Computed values

At the r2SCAN+SOC level, InGa$_{4}$As$_{4}$Sb [Cm] (remark: doubtful: it includes the strain energy of another functional's geometry) shows a formation energy from the elements of -0.38 eV atom⁻¹.
According to HSE06, the (101) surface plane of ScHf$_{4}$Zn$_{5}$ [P4/mmm] (d$_{slab}$ = 9.6 Å) has an electronic density of states near the Fermi level (within about 0.2 eV) of 0.577 states/eV per atom.
According to r2SCAN+SOC, Sb incorporated on the Nb sublattice in Zr$_{5}$NbCN$_{5}$ [P4/mmm] (1 of 4 replaced) (remark: doubtful: it includes the strain energy of another functional's geometry) has a substitution energy of 5.55 eV.
At the PBEsol level, H substituting for N (site 2 of 3) in TiNb2N3 [P-6m2] (16.7% H) shows an electronic density of states near the Fermi level (within about 0.4 eV) of 0.389 states/eV per atom.
At the r²SCAN level, a neutral vacancy on the Nb sublattice in Hf$_{2}$NbCr$_{2}$C$_{5}$ [R3m] (periodic cell with 40 atoms) shows an electronic density of states near the Fermi level (within about 0.4 eV) of 0.314 states/eV per atom, a spin polarization near the Fermi level of 23.09 % and a maximum local spin moment of 2.104 μ_B.
At the r2SCAN+SOC level, the (110) surface plane of YZr$_{4}$Ru$_{5}$ [P4/mmm] (d$_{slab}$ = 9.2 Å) shows an electronic density of states near the Fermi level (within about 0.2 eV) of 0.853 states/eV per atom.
At the PBEsol level, Sc substituting for Y in Y2NbIr3 [P63/mmc] (1 in 12) shows a substitution energy of 0.01 eV.
At the r²SCAN level, HfZr$_{2}$Rh$_{3}$ [Immm] shows a volume of 17.9 A^3/atom.
At the HSE06 level, In incorporated on the Ge sublattice in orthorhombic perovskite ZnGeO$_{3}$ (1 of 8 replaced) shows a theoretical largest energy gap near the Fermi level of 3.321 eV, a theoretical electronic gap between occupied and empty levels of 0.000 eV, a net spin magnetisation per cell of 1 μ_B and a maximum local spin moment of 0.167 μ_B.
At the DD-r2SCANH level, a neutral vacancy on the Cs sublattice in Cs$_{2}$PtH$_{4}$ [P4$_{2}$/mnm] (periodic cell with 28 atoms) (remark: doubtful: the run may have ended in a false, metastable or unconverged electronic or spin state) shows a theoretical largest energy gap near the Fermi level of 3.886 eV and a theoretical electronic gap between occupied and empty levels of 0.000 eV.
According to PBEsol, P incorporated on the O sublattice (site 1 of 6) in CoI$_{2}$O$_{6}$ [P2$_{1}$] (1 of 24 replaced) has a substitution energy of 3.28 eV.
At the HSE06 level, Al incorporated on the Ge sublattice in CaPtGe [P2$_{1}$/c] (25% Al doping) shows an electronic density of states near the Fermi level (within about 0.4 eV) of 0.250 states/eV per atom.
According to r²SCAN, a neutral vacancy on the vanadium sublattice in VFePt$_{2}$ [P4/mmm] (periodic cell with 32 atoms) (remark: doubtful) has a mean outward relaxation of the nearest neighbours around the defect of -0.019 Å and a max. displacement of host atoms of 0.041 Å.
According to MACE-MPA-0 (machine-learned potential), a neutral Lu vacancy (20-fold site) in LuFe4B [P6/mmm] (36-atom cell, from the pure elements) has a formation energy E$_{f}$ of 3.86 eV.
According to HSE06, Cu incorporated on the Ta sublattice in TaB$_{2}$ [P$\bar{3}$m1] (1 of 18 replaced) (remark: doubtful: it includes the strain energy of another functional's geometry) has a substitution energy of 2.00 eV.
According to r2SCAN+D3(BJ), Zn substituting for Sb in a sheet of SbBO3 (1 in 6) has a substitution energy of 1.69 eV.
According to PBEsol, Ge incorporated on the C sublattice in Ag$_{2}$CO$_{3}$ [P2$_{1}$/m] (1 of 6 replaced) has a substitution energy of 0.20 eV.
When undoped CuInS2 (I-42d) is measured, the band gap is 1.5 eV (optical absorption and thermoreflectance). According to r2SCAN0, Lu substituting for In in chalcopyrite CuInS2 [I-42d] (1 in 8) has a theoretical largest energy gap near the Fermi level of 2.291 eV and a theoretical electronic gap between occupied and empty levels of 2.291 eV.
At the LDA level, neutral interstitial Y in Y$_{2}$ZnAl [Amm2] (24-atom supercell, referenced to the pure elements) (remark: doubtful: it includes the strain energy of another functional's geometry) shows a formation energy E$_{f}$ of 0.99 eV.
At the PET-OMat-S+D3(BJ) (machine-learned potential) level, Mg$_{2}$NiBr$_{6}$ [C2/m] shows a volume of 25.2 A^3/atom.
According to r²SCAN, Pt incorporated on the Co sublattice in Heusler TiCo$_{2}$Al [Fm$\bar{3}$m] (1 of 16 replaced) has an a of 5.837 Å, an average bond length at the dopant site (8 nearest neighbors) of 2.594 Å and a change in average atomic volume of 1.953 %.
At the HSEsol level, the (10-10) surface of Co2Pd [P-62m] (3.9 Å film) (remark: doubtful: it includes the strain energy of another functional's geometry) shows a γ$_{surf}$ of 1.77 J m-2.
According to N12, the (11$\bar{2}$0) surface plane of hexagonal Ta$_{2}$N [P$\bar{3}$1m] (d$_{slab}$ = 7.9 Å) has a vacuum work function of 3.55 eV.
According to PET-OMAD-S (machine-learned potential), the (110) surface plane of Hf$_{4}$TiZn$_{5}$ [P4/mmm] (d$_{slab}$ = 6.8 Å) has a γ$_{surf}$ of 1.93 J m-2.